Computed values

GeSiC (P3m1), (11$\bar{2}$0)-oriented surface, 8.3 Å thick film / DFT-PBE / surface energy γ: 0.74 J/m^2
Ti2MoWH2 (Cm) / DFT-PBEsol / a-axis lattice constant: 4.574 Å / cell parameter along the b axis: 3.216 Å / unit-cell edge length c: 9.131 Å
CaPd2Ge2 (I4/mmm), (100) surface, 4.3 Å film / DFT-PBEsol / surface energy γ: 1.10 J/m^2
InAs, (110)-oriented surface, 8.8 Å thick film / DFT (LDA) / ionization potential (IP): 5.01 eV; vs expt.: ionisation energy = 5.31 eV (single crystal, (110) face, 2.5e+15 carriers per cm³, 300 K, photoelectric emission)
In$_{3}$GaAlP$_{5}$ (R3m), (11$\bar{2}$0)-oriented surface, 4.0 Å thick film / HSE03 / ionization potential (IP): 5.93 eV
NiSi, (001) film, about 8 Å thick, with Ge for the outermost Si / DFT-PBE / work function φ: 4.51 eV
Hf$_{2}$CoAuSn$_{2}$ (R3m), Va$_\text{Hf}^{×}$ (10-fold site), 24 atoms per supercell / DFT-PBEsol (remark: doubtful: the moment doesn't fit the electron count, so bands are partly filled on this k-mesh) / total spin magnetic moment of the cell: 1.257 Bohr magnetons / maximum spin magnetic moment on a single atom: 0.340 Bohr magnetons
AlN (Fm$\bar{3}$m) / DFT-PBEsol / atomic volume: 8.3 Å3/atom; vs expt.: AlN (P63mc): volume = 10.43 Å³/atom (diffraction)
Bi$_{3}$Sb$_{3}$Se$_{4}$Te$_{5}$ (Cm) / HSE06@PBE (remark: doubtful: the gap is so narrow that the bands may be crossed or inverted) / calculated direct band gap: 0.021 eV
InGaAlN$_{3}$ (Cm) / DFT-PBEsol / a-axis lattice constant: 10.84 Å / cell parameter along the b axis: 3.247 Å / unit-cell edge length c: 4.621 Å / crystallographic density D$_{x}$: 5.726 g/cm3 / mean NN distance: 1.942 Å / interaxial angle β in the conventional cell: 115.2 deg
GeSi7 (R3), Sb substituting for Ge, 1 in 4 / DFT-PBE / N(E) within ~0.4 eV of E$_{F}$: 0.186 states/eV per atom
Cs$_{2}$O (R$\bar{3}$m), (11$\bar{2}$0)-oriented surface, 4.3 Å thick film / DFT-PBE / surface energy γ: 0.08 J/m^2